DFT results

* pyrite-type GeO2: DFT-PBE density ρ 6.420 g/cc, mean nearest-neighbour distance 1.947 Å, a 4.766 Å, average distance from the Ge site to its 6 nearest neighbors 1.947 Å; vs experiment: GeO2 (α): density 6.239 g/cm³
* SnO2 in P63/mmc, No. 194: DFT-r2SCAN density ρ 2.898 g/cc, mean nearest-neighbour distance 1.914 Å, a 6.253 Å, c-axis lattice parameter 10.20 Å, average distance from the Sn site to its 4 nearest neighbors 1.914 Å; vs experiment: SnO2 (tetragonal, hexagonal or orthorhombic): density 6.95 g/cm³
* ScB7N8 in Amm2: rev-vdW-DF2 density ρ 2.517 g/cc, mean nearest-neighbour distance 1.482 Å, a 2.577 Å, lattice constant b 12.71 Å, c-axis lattice parameter 9.379 Å, average distance from the Sc site to its 3 nearest neighbors 1.874 Å
* TiRb2F6 in P-3m1, No. 164: DFT-PBE density ρ 3.558 g/cc, mean nearest-neighbour distance 2.153 Å, a 6.033 Å, c-axis lattice parameter 4.928 Å, average distance from the Ti site to its 6 nearest neighbors 1.897 Å; vs experiment: density 3.6 g/cm³
* GePb3C3Sn in P3m1, No. 156, at 6 GPa: DFT-PBEsol density ρ 9.157 g/cc, mean nearest-neighbour distance 2.261 Å, mean first-shell distance at the Pb site 2.270 Å
* MgGeZn2O4 in Pm, No. 6: DFT-PBEsol density ρ 4.786 g/cc, mean nearest-neighbour distance 1.966 Å, a 5.327 Å, lattice constant b 3.288 Å, c-axis lattice parameter 5.804 Å, cell angle beta (conventional cell) 95.32 deg
* PbFI in P4/nmm, No. 129: DFT-PBE density ρ 6.512 g/cc, mean nearest-neighbour distance 2.855 Å, a 4.224 Å, average distance from the I site to its 13 nearest neighbors 3.859 Å; vs experiment: a = 4.235, c = 8.81 Å (PbFCl type)
* Sn2CGe in R3m, No. 160: DFT-PBEsol density ρ 6.130 g/cc, mean nearest-neighbour distance 2.340 Å, a 3.918 Å, c-axis lattice parameter 39.38 Å, mean first-shell distance at the Sn site 2.386 Å
* rutile NbO2: DFT-r2SCAN density ρ 5.874 g/cc, mean nearest-neighbour distance 2.005 Å, a 4.945 Å, c-axis lattice parameter 2.889 Å, average distance from the Nb site to its 6 nearest neighbors 2.052 Å; vs experiment: density 5.9 g/cm³ (rutile type), a = 4.846, c = 3.031 Å (rutile, high-temperature form)
* CrAgSr2O4 in P4/mmm, No. 123: DFT-PBEsol (remark: not the ground state) density ρ 5.899 g/cc, mean nearest-neighbour distance 2.188 Å, a 4.079 Å, c-axis lattice parameter 6.751 Å, average distance from the Ag site to its 4 nearest neighbors 2.040 Å
* TaSbSe5 in I4mm, No. 107: DFT-PBEsol density ρ 3.712 g/cc, mean nearest-neighbour distance 2.487 Å, a 6.497 Å, c-axis lattice parameter 14.79 Å, average distance from the Sb site to its 5 nearest neighbors 2.783 Å
* GaBSb2 in C2/m, No. 12: DFT-PBE density ρ 6.614 g/cc, mean nearest-neighbour distance 2.632 Å, a 6.234 Å, lattice constant b 3.601 Å, c-axis lattice parameter 7.554 Å, cell angle beta (conventional cell) 106.4 deg
* TiMn2NbO8 in Cmmm: DFT-r2SCAN (remark: not the ground state) density ρ 5.043 g/cc, mean nearest-neighbour distance 1.931 Å, a 6.451 Å, lattice constant b 6.563 Å, c-axis lattice parameter 5.889 Å, average distance from the Mn site to its 6 nearest neighbors 1.942 Å
* LiHSbNbO6 in R3, No. 146: DFT-PBE density ρ 5.354 g/cc, mean nearest-neighbour distance 1.760 Å, a 4.901 Å, c-axis lattice parameter 14.25 Å, average distance from the H site to its 3 nearest neighbors 1.558 Å
* AlGaAu in F-43m, No. 216, +3% biaxial strain in the (001) plane: DFT-PBEsol density ρ 8.765 g/cc, mean nearest-neighbour distance 2.627 Å, shortest Ga–X distance (X in the first shell) 2.627 Å, maximum first-shell Ga–neighbour separation r_max 2.627 Å, εzz (z normal to the (001) plane) -3.936 %
* GaScN2 in P4/mmm, No. 123: DFT-PBEsol density ρ 5.658 g/cc, mean nearest-neighbour distance 2.182 Å, a 3.086 Å, c-axis lattice parameter 4.398 Å, average distance from the Ga site to its 6 nearest neighbors 2.188 Å
* VNb4C5 in R-3m, No. 166: DFT-PBEsol density ρ 7.578 g/cc, mean nearest-neighbour distance 2.184 Å, a 3.111 Å, c-axis lattice parameter 37.86 Å, average distance from the Nb site to its 6 nearest neighbors 2.214 Å
* TiSi4C5 in Imm2, No. 44: DFT-r2SCAN density ρ 3.364 g/cc, mean nearest-neighbour distance 1.897 Å, a 3.115 Å, lattice constant b 15.78 Å, c-axis lattice parameter 4.423 Å, average distance from the Ti site to its 4 nearest neighbors 2.025 Å
* PbHgCaSe3 in P-6, No. 174: DFT-PBE density ρ 5.171 g/cc, mean nearest-neighbour distance 2.893 Å, a 7.494 Å, c-axis lattice parameter 4.521 Å, average distance from the Pb site to its 3 nearest neighbors 2.653 Å
* B2 RuTi: DFT-PBEsol density ρ 8.745 g/cc, mean nearest-neighbour distance 2.639 Å, a 3.047 Å, average distance from the Ti site to its 8 nearest neighbors 2.639 Å; vs experiment: a = 3.067 Å (B2)
* FeZrH2 in Cmmm, No. 65: DFT-PBEsol density ρ 7.234 g/cc, mean nearest-neighbour distance 1.914 Å, a 6.354 Å, lattice constant b 7.285 Å, c-axis lattice parameter 2.957 Å, average distance from the Zr site to its 7 nearest neighbors 2.161 Å
* fergusonite TaLuO4 in C2/c, No. 15: DFT-PBE density ρ 9.501 g/cc, mean nearest-neighbour distance 1.971 Å, a 6.979 Å, lattice constant b 10.97 Å, c-axis lattice parameter 5.070 Å, cell angle beta (conventional cell) 130.9 deg; vs experiment: TaLuO4 (phase not stated): density 9.75 g/cm³
* SnSiO4 in I41/a: DFT-PBEsol density ρ 5.966 g/cc, mean nearest-neighbour distance 1.736 Å, a 4.684 Å, c-axis lattice parameter 10.70 Å, average distance from the Si site to its 4 nearest neighbors 1.664 Å
* Co2CrGa in Fm-3m: DFT-PBEsol density ρ 8.865 g/cc, mean nearest-neighbour distance 2.443 Å, a 5.641 Å, average distance from the Cr site to its 8 nearest neighbors 2.443 Å; vs experiment: a = 5.805 Å